| formula | space group | case | measured | theory | remark | result |
|---|---|---|---|---|---|---|
| Cu1 Ni3 Pd1 | Cmcm | - | - | PBEsol | - | magnetization M 0.41 Bohr magnetons per atom |
| Y2CS | R-3m | neutral S interstitial, 28-atom cell, from the pure elements | - | PBEsol | - | formation energy 1.43 eV |
| Bi2 N1 Ti6 (0001) surface | P-3m1 | 9.6 Å slab | - | HSE06 | doubtful: it includes the strain energy of another functional's geometry | surface energy γ 1.60 J/m2 |
| Mo3Al2C | P4132 | Ni substituting for Al, 1 in 8 | - | PBEsol | - | substitution energy E_sub -0.76 eV |
| ytterbium dodecaboride | Fm-3m | - | volume = 7.98 Å³/atom (140 K, diffraction) | PBEsol | - | cell volume per atom 7.9 Å3/atom |
| KPF6 | R-3 | (11-20) surface, 3.7 Å film | - | vdW-DF-cx | - | EA 1.02 eV |
| YCoGe2 | Cmcm | (100) surface, 10.2 Å film | - | PBEsol | - | WF 4.18 eV |
| Br6 Mn1 V2 | C2/m | nanosheet, 1L | - | r2SCAN+rVV10 | not the ground state | cleavage energy E_cl 0.21 J/m2 |
| Al3 Si1 Sr1 | I4mm | - | - | r2SCAN+SOC | - | density of states N(E) averaged over approximately E_F ± 0.4 eV 0.346 states/eV per atom |
| PtSTe | P21/m | neutral S-on-Pt antisite, 24-atom cell | - | PBEsol | - | mean radial displacement of the defect's first coordination shell (positive outward) 0.125 Å; greatest distance moved by any host atom 0.357 Å |
| zirconium oxide | - | thin (110)-oriented layer, roughly 7 Å in thickness, outermost O sites occupied by Se | - | HSE12s | - | calculated band gap 0.24 eV |
| As1 Ga1 Mg1 | C2 | - | - | r2SCAN | - | length of lattice vector a 7.862 Å; lattice parameter b 4.545 Å; c-axis length 7.937 Å; density ρ 4.173 g/cc; mean nearest-neighbour distance 2.559 Å; β (conventional cell) 108.5 ° |
| Ca1 Mg8 Y3 | P3m1 | neutral yttrium vacancy (V_Y) (next to 12 Mg and 4 Y), 36-atom cell, μ_i = μ_i(pure element) | - | r2SCAN | - | formation energy 2.11 eV |
| Ir1 O4 Y1 (001) surface | P21/c | 3.6 Å slab | - | HSE06 | - | calculated band gap 2.01 eV |
| Sc4PdNi2Zn | R-3m | (10-10) surface, 6.5 Å film | - | HSE06 | - | density of states N(E) averaged over approximately E_F ± 0.2 eV 0.563 states/eV per atom |
| Al1 Ni4 (001) surface | I4/m | 7.1 Å slab | - | PBEsol | - | WF 4.90 eV |
| Ag3Cu | P63/mmc | - | - | LDA (VWN) | - | density of states N(E) averaged over approximately E_F ± 0.2 eV 0.315 states/eV per atom |
| As2 Ca1 Cu2 (11-20) surface | P-3m1 | 6.0 Å slab | - | r2SCAN | - | WF 4.21 eV |
| Ba1 Ge1 Rh1 Sr1 (11-20) surface | R3m | 8.6 Å slab | - | r2SCAN+SOC | - | surface energy γ 0.58 J/m2 |
| Cu8 Se1 (100) surface | I4/mmm | 11.7 Å slab | - | HSE06 | doubtful | density of states N(E) averaged over approximately E_F ± 0.2 eV 0.209 states/eV per atom |
| ordered Sb2Se1.5Te1.5 | Cm | phosphorus dopant on a tellurium site (P_Te) (site 2 of 3), 1/9 substitution | - | HSE06+D3(BJ) | doubtful: it includes the strain energy of another functional's geometry | substitution energy E_sub 1.02 eV |
| Cl15 Ni1 Zr6 | Im-3m | tellurium dopant on a chlorine site (Te_Cl) (site 1 of 2), 1/30 substitution | - | WC | doubtful: it includes the strain energy of another functional's geometry | substitution energy E_sub 2.21 eV |
| HfTi3Zr8N4 | C2/m | - | - | r2SCAN | - | avg. distance from Hf to its 2 NNs 2.159 Å; avg. distance from Ti to its 2 NNs 2.054 Å |
| H2 Hf2 Pd1 (101) surface | I4/mmm | 6.1 Å slab | - | PBEsol | - | density of states N(E) averaged over approximately E_F ± 0.2 eV 0.777 states/eV per atom |
| YbZn11 | I41/amd | In substituting for Zn (site 1 of 3), 1 in 22 | - | r2SCAN+D4 | doubtful: it includes the strain energy of another functional's geometry | substitution energy E_sub 0.31 eV |
| RhPtCu2 | P4/mmm | neutral Cu vacancy, 32-atom cell | - | PBEsol | - | density of states N(E) averaged over approximately E_F ± 0.4 eV 1.391 states/eV per atom |
| Ba1 Ga1 Ir1 O6 (11-20) surface | P312 | 7.8 Å slab | - | LDA | doubtful: the gap is so narrow that the bands may be crossed or inverted | calculated E_g (direct) 0.115 eV |
| KSbP2O8 | R-3 | As substituting for O (4-fold site), 1 in 32 | - | DD-RSH-CAM | - | total spin moment m_s of the cell 1 μB; maximum spin magnetic moment on a single atom 0.371 μB |
| Au1 Ca1 Cu1 Ge2 | I-4m2 | neutral gold vacancy (V_Au), 25-atom cell, μ_i = μ_i(pure element) | - | r2SCAN+SOC | - | formation energy 0.93 eV |
| C4 Si2 Ti5 W1 | P3m1 | germanium dopant on a silicon site (Ge_Si) (next to 6 Ti), 1/8 substitution | - | r2SCAN | - | length of lattice vector a 3.075 Å; c-axis length 17.53 Å; mean distance between the dopant and its 6 nearest neighbours 2.711 Å; volume change per atom 0.298 % |
| Mo2 Se4 Te2 W1 | Cm | - | - | r2SCAN+D3(BJ) | - | length of lattice vector a 13.58 Å; lattice parameter b 3.384 Å; c-axis length 10.33 Å; density ρ 7.878 g/cc; mean nearest-neighbour distance 2.568 Å; β (conventional cell) 122.7 ° |
| 6R-TaSe2 | R3m | Cu substituting for Ta (site 1 of 2), 1 in 8 | - | r2SCAN+D3(BJ) | - | substitution energy E_sub 2.79 eV |